{"formula": "Cr1 La2 Mg1 O6", "sg": "No. 148", "case": "-1.6% biaxial strain in the (0001) plane", "xc": "r²SCAN", "volume [Å³/atom]": 11}
{"formula": "Cs4 Ir1 S4", "sg": "No. 12", "case": "+3% uniaxial strain along [100]", "xc": "r2SCAN+D3(BJ)", "remark": "not the ground state", "volume [Å³/atom]": 35}
{"formula": "Ba1 Ca3 Cu2 Rh6", "sg": "No. 160", "case": "-2.4% uniaxial strain along [0001]", "xc": "SOGGA11", "density of states within about 0.4 eV of the Fermi level [states/eV per atom]": 0.940}
{"formula": "C2H2N2S", "sg": "No. 62", "xc": "LDA", "mean electron effective mass [m_e]": 1.71}
{"formula": "Cu2 Ga4 La3", "sg": "No. 12", "xc": "r²SCAN", "volume [Å³/atom]": 22}
{"formula": "Au1 Cs2 H5", "sg": "No. 107", "case": "-2% biaxial strain in the (001) plane", "xc": "SevenNet-l3i5 (machine-learned potential)", "energy relative to the unstrained cell [meV/atom]": 1.054, "mean in-plane stress, positive in tension [GPa]": -0.381}
{"formula": "R-niobium(V) oxide", "sg": "No. 12", "case": "+2% biaxial strain in the (010) plane", "xc": "HSE06", "volume [Å³/atom]": 14, "observed": "unstrained Nb2O5 (C2/m): volume = 14.64 Å³/atom (diffraction)"}
{"formula": "Mo1 V4", "sg": "No. 166", "xc": "PET-OMat-S (machine-learned potential)", "volume [Å³/atom]": 14}
{"formula": "Ir1 O6 Rb1 Sb1", "sg": "No. 149", "xc": "GGA-PBEsol", "net magnetic moment [μB/atom]": 0.2}
{"formula": "Mg3 Se5 Te1 Zn3", "sg": "No. 12", "xc": "PET-MAD-S 1.6 (machine-learned potential)", "remark": "without LO-TO splitting", "highest zone-center phonon frequency [cm-1]": 233}
{"formula": "C12H14N4O2", "sg": "No. 14", "case": "at 3 GPa", "xc": "rVV10", "volume [Å³/atom]": 8, "observed": "C12H14N4O2 (P21/c) at ambient pressure: volume = 9.33 Å³/atom (288 K, diffraction)"}
{"formula": "Sc5PdAl4", "sg": "P4/mmm", "xc": "r²SCAN", "shear modulus (Hill average) [GPa]": 39.98, "Young's modulus (Hill average) [GPa]": 104.1, "elastic constant C11 [GPa]": 105.9, "elastic constant C12 [GPa]": 84.50, "elastic constant C13 [GPa]": 74.59, "elastic constant C33 [GPa]": 109.9}